Calculated properties

With PBEsol, we obtain for GaAl2N3 (I-4m2) a calculated band gap of 3.14 eV. In the lab, GaAl2N3 (alloy, P63mc) shows a band gap of 4.87 eV (film, optical transmittance and reflectance). Calculations on Ba2Cd2As2O (I4/mmm) with PBEsol yield a ΔH_f of -0.98 eV per atom. With PBEsol, we obtain for Hf5BN4 (I4/m) a c33 of 578.3 GPa, a c44 of 157.6 GPa, a Poisson's ratio ν_H in the Hill approximation of 0.215, a polycrystalline longitudinal elastic wave velocity v_l of 6.100 km s⁻¹, a S-wave velocity of the polycrystalline material of 3.675 km s⁻¹ and a θ_D from elastic constants of 531.1 K. Calculations on nickel orthogermanate (Fd-3m) (pressure: 8 GPa) with HSE12s yield a lowest optical-branch frequency at the BZ center (negative for an imaginary mode) of 177.8 cm⁻¹. Calculations on zinc-blende InP (F-43m) (+3.6% shear strain between [110] and [001]) with PBEsol yield a lowest optical-branch frequency at the BZ center (negative for an imaginary mode) of 292.8 cm⁻¹. Calculations on PbSn2S2Se (Cmc2_1) with r2SCAN yield an average electron effective mass of 0.29 m_e. Calculations on FeRhCoSi (F-43m) (under uniaxial strain of -1% in the [001] direction) with PBEsol yield a net magnetic moment μ of 1.18 μB/atom. Calculations on Ga2Al3PAs4 (R3m) with PBEsol yield a lowest optical-branch frequency at the BZ center (negative for an imaginary mode) of 48.77 cm⁻¹. Calculations on AgPd (I4_1/amd) with PBEsol (remark: doubtful) yield an average Fermi velocity of 4.618 10⁵ m/s. Calculations on ordered CaS0.5Se0.5 (R-3m) (biaxially strained by -0.75% in the (0001) plane) with r2SCAN yield a lowest optical-branch frequency at the BZ center (negative for an imaginary mode) of 151.8 cm⁻¹, a direction-averaged lattice contribution to the thermal conductivity at 300 K of 11.02 W/m·K, a 300 K lattice thermal conductivity (LTC) transverse to the c axis of 11.19 W/m·K, a κ_ph ∥ c at 300 K of 10.69 W/m·K and a direction-averaged lattice contribution to the thermal conductivity at 300 K with every element isotopically pure of 11.77 W/m·K. With PBEsol+SOC, we obtain for YbCo2 (I41/amd) (remark: 4f levels left out) a calculated band gap of 0.00 eV. Calculations on ordered NaCaAs0.5P0.5 (P-4m2) with r2SCAN yield an average ε_∞ of 5.539, a direction-averaged n(0) of 2.353 and a birefringence (n_e − n_o) of 0.001. With PBEsol, we obtain for Ba4PBiO (I4mm) a ΔH_f of -1.50 eV per atom. Calculations on Cu3Au-type PtNi3 (biaxially strained by +1% in the (001) plane) with WC yield a net magnetic moment μ of 0.60 μB/atom. In the lab, unstrained PtNi3 (Cu3Au type (L1_2), ordered, Pm-3m) shows a saturation moment per atom of 0.38 μB (annealed, ordered; extrapolated to 0 K). Calculations on ordered CaSe0.8Te0.2 (Immm) with DD-r²SCANH yield a calculated direct band gap of 3.416 eV. Calculations on NbSnS4 (C2/m) with r²SCAN+D3(BJ) yield an electronic density of states near the Fermi level (within about 0.4 eV) of 0.352 states/eV per atom. Calculations on SrAgBi (P6_3mc) (in the CaAgBi lattice) with PBEsol yield a calculated band gap of 0.00 eV. With vdW-DF2, we obtain for HfVSe4 (P2/m) a ΔH_f of -0.96 eV per atom. With rVV10, we obtain for bromine(I) chloride (Cmcm) (biaxially strained by +1% in the (100) plane, cell otherwise fixed) (remark: doubtful: it relaxed to a cell whose proportions differ from the given one's by over 8%) an energy difference ΔE with respect to the unstrained lattice of 0.749 meV per atom and a mean in-plane stress σ_∥ (positive = tensile) of 0.443 GPa. With r²SCAN+D3(BJ)-ATM, we obtain for ordered Rb0.5K0.5BrF (Cmcm) an average electron effective mass of 1.22 m_e. Calculations on Ir4NiSi2 (R-3m) (+4.5% biaxial strain in the (0001) plane) with HSE06 yield an electronic density of states near the Fermi level (within about 0.2 eV) of 0.481 states/eV per atom, an energy difference ΔE with respect to the unstrained lattice of 78.49 meV per atom and a mean in-plane stress σ_∥ (positive = tensile) of 19.44 GPa. Calculations on ScAgSSe (Cm) with MACE-MPA-0 (machine-learned potential) yield a V/N of 21.1 Å³ per atom. Calculations on HfNbFe (Imma) (on the lattice of TaNbFe) with PBEsol (remark: without LO-TO splitting) yield a highest optical phonon frequency at Γ of 358 cm⁻¹. With rVV10, we obtain for Zn2Cl3Br (Pmm2) (remark: doubtful) a directional harmonic mean hole mass ⟨1/m_h*⟩⁻¹ of 1.403 m_e.